Simulation summary

Task: estimate the DFT-r2SCAN result for Mg incorporated on the Si sublattice in Fe5B2Si (I4/mcm) (1 in every 4 substituted).
Answer: lattice constant a 5.569 Å, lattice constant c 10.34 Å, mean distance from the doped site to its 10 nearest neighbours 2.477 Å and change in volume per atom 1.761 %

Q: What does r2SCAN+D3(BJ) give for Br substituting for Te (6-fold site) in Bi3Te2S (P-3m1) (1 in 12)?
A: The lattice constant a is 4.341 Å, the lattice constant c is 23.69 Å, the mean distance from the doped site to its 6 nearest neighbours is 3.301 Å and the change in volume per atom is 0.409 %.

Q: What does DFT-r2SCAN give for mullite-type Fe4Bi2O9 (remark: not the ground state)?
A: The lattice constant a is 8.064 Å, the lattice constant b is 8.448 Å and the lattice constant c is 6.042 Å.
Experimentally, Fe4Bi2O9 (Pbam) has a = 7.976, b = 8.444, c = 6.006 Å (orthorhombic Pbam, 300 K, neutron powder diffraction, on the paper's own axes).

Task: estimate the DFT-r2SCAN result for Zr substituting for Ca (20-fold site) in Ca3Pd2Au7 (C2/m) (1 in 9).
Answer: lattice constant a 9.531 Å, lattice constant b 5.497 Å, lattice constant c 9.792 Å, mean distance from the doped site to its 20 nearest neighbours 3.435 Å and change in volume per atom -0.431 %

Task: estimate the DFT-HSE06 result for SnCdRb2Te4 (I-42m).
Answer: lattice constant a 8.986 Å, lattice constant c 7.485 Å, density 5.013 g/cm³, mean distance to the nearest neighbour 3.028 Å and shortest distance between two atoms 2.769 Å

Task: estimate the DFT-r2SCAN result for Zn substituting for Al in Sr2FeAlO6 (P4/mmm) (1 in 4).
Answer: lattice constant a 3.814 Å, lattice constant c 7.677 Å, mean distance from the doped site to its 6 nearest neighbours 2.031 Å and change in volume per atom 1.958 %

Q: What does DFT-r2SCAN give for In incorporated on the Ge sublattice (6-fold site) in Ta10Ge7 (P-31m) (1 in every 14 substituted)?
A: The lattice constant a is 7.770 Å, the lattice constant c is 5.438 Å, the mean distance from the doped site to its 6 nearest neighbours is 2.662 Å and the change in volume per atom is 1.402 %.

Q: What does DFT-r2SCAN give for As incorporated on the Se sublattice (site 2 of 3) in Zn4Cd2S3Se3 (Pmm2) (1 in every 6 substituted)?
A: The lattice constant a is 3.957 Å, the lattice constant b is 3.972 Å, the lattice constant c is 17.51 Å, the mean distance from the doped site to its 4 nearest neighbours is 2.420 Å and the change in volume per atom is -0.215 %.

Task: estimate the DFT-HSE06 result for Pb incorporated on the Si sublattice in wurtz-stannite Cu2MgSiS4 (1 in every 4 substituted).
Answer: lattice constant a 7.650 Å, lattice constant b 6.553 Å, lattice constant c 6.259 Å, mean distance from the doped site to its 4 nearest neighbours 2.488 Å and change in volume per atom 3.363 %

Q: What does DFT-r2SCAN give for Cd incorporated on the Ag sublattice in AgFe2S3 (Cmce) (1 in every 4 substituted)?
A: The lattice constant a is 10.69 Å, the lattice constant b is 6.340 Å, the lattice constant c is 12.90 Å, the mean distance from the doped site to its 4 nearest neighbours is 2.568 Å and the change in volume per atom is 1.127 %.

Q: What does DFT-r2SCAN give for C incorporated on the N sublattice (next to 2 Fe) in FeCa2N2 (C2/m) (1 in every 12 substituted) (remark: not the ground state)?
A: The lattice constant a is 10.83 Å, the lattice constant b is 4.960 Å, the lattice constant c is 6.718 Å, the mean distance from the doped site to its 2 nearest neighbours is 1.864 Å and the change in volume per atom is 1.314 %.

Q: What does DFT-r2SCAN give for Sc3Te2Se2 (P-1)?
A: The lattice constant a is 3.928 Å, the lattice constant b is 6.832 Å and the lattice constant c is 7.017 Å.

Task: estimate the DFT-r2SCAN result for MgCu2SiSSe3 (Cm).
Answer: lattice constant a 7.915 Å, lattice constant b 7.936 Å and lattice constant c 6.627 Å

Q: What does DFT-r2SCAN give for Bi substituting for Te (site 1 of 2) in Cd2Hg2SeTe3 (Pmm2) (1 in 12)?
A: The lattice constant a is 4.552 Å, the lattice constant b is 9.126 Å, the lattice constant c is 6.510 Å, the mean distance from the doped site to its 4 nearest neighbours is 2.823 Å and the change in volume per atom is 0.275 %.

Q: What does DFT-r2SCAN give for Sn2ZnSr (P2_1/m)?
A: The lattice constant a is 4.994 Å, the lattice constant b is 4.509 Å, the lattice constant c is 10.01 Å, the density is 5.931 g/cm³, the mean distance to the nearest neighbour is 2.847 Å and the β of the conventional cell is 104.1 °.

Task: estimate the DFT-HSE06 result for Pt substituting for In in In2Ge2O7 (Fd-3m) (1 in 8).
Answer: lattice constant a 9.717 Å, mean distance from the doped site to its 2 nearest neighbours 2.021 Å and change in volume per atom -0.058 %

Q: What does DFT-r2SCAN give for Al incorporated on the Ga sublattice (4-fold site) in Ga2Rh2Sr (Cmme) (1 in every 12 substituted)?
A: The lattice constant a is 6.160 Å, the lattice constant b is 6.164 Å, the lattice constant c is 10.00 Å, the mean distance from the doped site to its 4 nearest neighbours is 2.487 Å and the change in volume per atom is -0.018 %.

Task: estimate the DFT-r2SCAN result for W incorporated on the Ba sublattice in B8 BaO (1 in every 18 substituted).
Answer: lattice constant a 3.753 Å, lattice constant c 6.526 Å, mean distance from the doped site to its 6 nearest neighbours 2.175 Å and change in volume per atom -3.129 %

Q: What does DFT-HSE06 give for AuNaI4O12 (P1)?
A: The lattice constant a is 5.719 Å, the lattice constant b is 7.099 Å and the lattice constant c is 8.254 Å.
Experimentally, it has a = 5.479, b = 7.045, c = 8.195 Å (293 K, X-ray diffraction, on the paper's own axes).

Q: What does DFT-r2SCAN give for TiWHf2O8 (Pm)?
A: The lattice constant a is 4.740 Å, the lattice constant b is 3.170 Å and the lattice constant c is 9.425 Å.

Q: What does DFT-r2SCAN give for TaW5Mo2 (I4/mmm)?
A: The lattice constant a is 6.356 Å and the lattice constant c is 6.356 Å.

Q: What does DFT-r2SCAN give for Sn incorporated on the In sublattice in InCuMg2Se4 (Cm) (1 in every 6 substituted)?
A: The lattice constant a is 15.28 Å, the lattice constant b is 4.197 Å, the lattice constant c is 7.243 Å, the mean distance from the doped site to its 4 nearest neighbours is 2.735 Å and the change in volume per atom is 0.551 %.

Task: estimate the r2SCAN+D3(BJ) result for P incorporated on the Te sublattice (site 3 of 3) in ordered NbWSe2.5Te1.5 (P1) (1 in every 6 substituted).
Answer: lattice constant a 3.442 Å, lattice constant b 5.985 Å, lattice constant c 13.72 Å, mean distance from the doped site to its 3 nearest neighbours 2.409 Å and change in volume per atom -1.290 %

Task: estimate the DFT-r2SCAN result for Lu substituting for Sc (site 2 of 3) in Sc3HfC2Sb2 (P3m1) (1 in 12).
Answer: lattice constant a 3.428 Å, lattice constant c 14.10 Å, mean distance from the doped site to its 3 nearest neighbours 2.372 Å and change in volume per atom 0.737 %